Computed values

Crystal, Symmetry, System, Theory, Remark, Conduction-band effective mass [mₑ], experiment
TiPtS2Se2, P2/m, -, r²SCAN, doubtful: the gap is so narrow that the bands may be inverted, 0.77, -
Ba3TiO5, I4/mcm, 8 GPa, PBEsol, -, 1.23, -
SrPbZr2O6, P4/mmm, -, r²SCAN, doubtful, 0.82, -
MgHf2O5, Cmcm, -, WC, doubtful, 0.48, -
Pb3SnTi2O9, Cmm2, -, PBEsol, -, 0.78, -
TlInClBr, P4mm, -, PBEsol, doubtful, 0.16, -
ordered In0.5Al0.5N, P3m1, "+1.5% equibiaxial strain in (0001), other strain components zero", AM05, -, 0.13, -
ordered GeS0.25Se0.75, Pm, "under uniaxial strain of +1% in the [010] direction, other dimensions fixed", PBE, -, 0.25, -
ordered In0.5Ga0.5P, Cm, 1 GPa, r²SCAN, -, 0.12, "In0.5Ga0.5P (alloy, F-43m): electron mass 0.092 m_e (film, optically detected cyclotron resonance)"
ZrSi2O6, C222, at 6 GPa, LDA, -, 0.57, -
InGaAl2N4, Pm, "+2.4% equibiaxial strain in (010), other strain components zero", PBEsol, -, 0.17, -
MgZnSn2O6, R3, (0001) plane strained biaxially by -1.5%, r²SCAN+D3(BJ), -, 0.27, -
MgPbTi2O6, I4mm, -, PBE+U, doubtful, 1.21, -
LiLaV2O7, I-4m2, under uniaxial strain of +2% in the [110] direction, PBEsol+U, -, 0.51, -
ordered Sn0.5Si0.5O2, Cmmm, (001) plane strained biaxially by +1%, SCAN, -, 0.28, -
YAlGa2N4, I-4, "under uniaxial strain of +1.6% in the [001] direction, other dimensions fixed", optB88-vdW, -, 0.25, -
BaPbZr2O6, Pmm2, under uniaxial strain of +3% in the [001] direction, rVV10, -, 1.25, -
ordered Sc0.5In0.5N, C2, -, PBE, -, 0.21, -
InPS4, I-4, at 2 GPa, PBEsol+D3(BJ), -, 0.37, -
WMoS2Se2, -, "sheet, +2.25% biaxial strain in its plane", PBE, -, 0.38, -
ScAl3O6, Cm, -, vdW-DF-cx, doubtful, 1.38, -
Sn5MgO6, P4mm, "+2.25% equibiaxial strain in (001), other strain components zero", r²SCAN+D3(BJ), -, 0.40, -
AlGaB2N4, Amm2, under uniaxial strain of +2% in the [001] direction, PW91, -, 0.49, -
Li2ZrTeO6, R3, -1.6% biaxial strain in the (0001) plane, LDA+SOC, -, 0.84, -